Computed values

Crystal  Symmetry  System  Method  Remark  Total magnetic moment per atom [μ_B/atom]  measured
AgMnS2  P63/mmc, no. 194  -  rMS-RPBEl  -  0.5  -
Eu2BiSb2  Immm  +1% uniaxial strain along [010]  DFT-PBEsol  -  2.7  -
SrCr2O5  P21/m  -  DFT (LDA)  -  0.0  -
VSn2PtS8  P-3m1, no. 164  FM state  DFT-r2SCAN  -  0.1  -
KCrF6  R-3  spins up-up-down  DFT (LDA)  -  0.0  -
Sr2CrNbO6  C2/m, no. 12  FM state  DFT-PBEsol  -  0.3  -
quaternary Heusler CrFeCoGe  -  (001)-plane biaxial strain: +1.6%, cell clamped out of plane  SCAN+rVV10  doubtful: the cells may be in different spin or electronic states, so their differences needn't come from the stated change  0.6  unstrained CrFeCoGe (F-43m): saturation moment per atom = 0.75 μB (polycrystal, 5 K, M(H) in a PPMS)
MnFe4Al3  P4/mmm, no. 123  +1% strain applied along the [001] axis  DFT-PBEsol  doubtful: the run may have ended in a false, metastable or unconverged electronic or spin state  0.2  -
Cu7Fe  Fm-3m, no. 225  -  DFT-PBEsol  not the ground state  0.3  -
VHfNbS6  R3  -  TASK  -  0.2  -
CoIrPt2Cu2  C2/m, no. 12  -  rMS-RPBEl  -  0.5  -
ScPtCo2  P4/mmm, no. 123  spin-parallel state  DFT (LDA)  -  0.6  -
DyAuPd4  F-43m, no. 216  -  DFT-r2SCAN  -  0.8  -
TiNiGe  P-6m2, no. 187  in the TiIrGe lattice  DFT (LDA)  doubtful  0.0  -
LaMnPtGe2  I-4m2  -2% biaxial strain in the (001) plane  DFT-PBEsol  -  0.0  -
TiFeN  P4/nmm, no. 129  magnetic moments in a 90° spiral  DFT-PBEsol  -  0.0  -